Calculated properties

Task: estimate the PET-OMat-S (machine-learned potential) result for FeIrP (space group Amm2) (-2% biaxial strain in the (001) plane).
Answer: E_strain 7.280 meV per atom and average in-plane stress (tensile positive) -4.472 GPa

Q: What does HSE give for marcasite-type RuP2 (space group Pnnm)?
A: The theoretical band-gap energy is 1.08 eV.
Experiment gives it a band gap of 1.0 eV (powder, 300 K, handbook value).

Q: What does GGA-PBE give for Sc3MnBC3 (space group Cm)?
A: The N(E) within ~0.2 eV of EF is 0.507 states/eV per atom, the spin polarization near the Fermi level is -17.25 % and the maximum atom-resolved spin moment is 2.042 μ_B.

Q: What does GGA-PBE give for delta′-dititanium nitride (biaxial ε∥ = +0.75%, (001) plane)?
A: The lattice strain perpendicular to the (001) planes is -0.458 %.

Task: estimate the GGA-PBE result for GaAl2BN4 (space group Ama2).
Answer: ΔEf -0.95 eV per atom

Task: estimate the GGA-PBE result for SrAu5 (space group P6/mmm) (remark: doubtful).
Answer: N(E) within ~0.2 eV of EF 0.395 states/eV per atom

Task: estimate the HSE06@PBE result for CdZn3S3Se (space group R3m) (-1% uniaxial strain along [0001]).
Answer: theoretical direct gap Eg,dir 2.539 eV

Task: estimate the PBE+D3(BJ) result for V2Se3Te (space group Pmn2_1).
Answer: ρ 6.324 g cm⁻³, mean distance to the closest neighbouring atom 2.507 Å, lattice constant a 3.330 Å, length of lattice vector b 12.69 Å, unit-cell edge length c 5.799 Å and ⟨d⟩ from the V site to its 6 NNs 2.531 Å

Task: estimate the GGA-PBE result for Ga2AsSb (space group P3m1).
Answer: cell volume per atom 26.9 Å³/atom

Q: What does r2SCAN+D3(BJ) give for gamma-copper iodide?
A: The cell volume per atom is 27.0 Å³/atom.
In the lab, CuI (F-43m) shows a volume of 29.08 Å³/atom (diffraction).

Task: estimate the GGA-PBE result for InAlPSb (space group Pmm2).
Answer: ρ 4.373 g cm⁻³, mean distance to the closest neighbouring atom 2.550 Å, lattice constant a 4.245 Å, length of lattice vector b 4.321 Å, unit-cell edge length c 6.097 Å and ⟨d⟩ from the Al site to its 4 NNs 2.561 Å

Q: What does PBE+D3(BJ) give for Ti2SiTe6 (space group C2/m) (biaxial ε∥ = +2%, (001) plane)?
A: The maximum distance from Ti to its first-shell neighbors is 2.797 Å and the lattice strain perpendicular to the (001) planes is -1.768 %.